rev-vdW-DF2 run on WMoSe2Te2 in P-6m2, S substituting for Te, 1 in 8 finished: theoretical widest band gap in the vicinity of the Fermi level = 0.731 eV, theoretical HOMO-LUMO gap = 0.731 eV
DFT-PBE run on cubic Rb2TeBr6, neutral Br_i, 36-atom cell, from the pure elements (remark: doubtful) finished: formation enthalpy = 1.60 eV
revPBE+D3(BJ) run on Bi4P2Te5Se in P3m1, neutral V_Bi (site 2 of 4), 36-atom cell, from the pure elements (remark: doubtful: it includes the strain energy of another functional's geometry) finished: formation enthalpy = 1.79 eV
WC run on zincblende InBi (remark: doubtful) finished: density of states within about 0.2 eV of the Fermi energy = 0.089 states/eV per atom
DFT-PBE run on NiAgIn3 in P3m1, (11-20) surface, 9.3 Å film finished: E_surf = 0.57 J m⁻²
DFT (r2SCAN) run on MgCdZnO3 in Cm finished: lattice parameter a = 14.40 Å, lattice parameter b = 3.330 Å, unit cell dimension c = 6.786 Å
DFT-PBE run on KMnS2 (001) surface in C2/c, 7.3 Å film finished: average distance from each atom to its closest neighbor = 2.458 Å, slab thickness between the outermost nuclei = 6.528 Å, shortest interatomic distance d_min = 2.114 Å
DFT-PBE run on LiAlO2 in P41212 finished: average volume per atom = 10.7 Å³/atom [experiment: volume = 10.43 Å³/atom (345 K, diffraction)]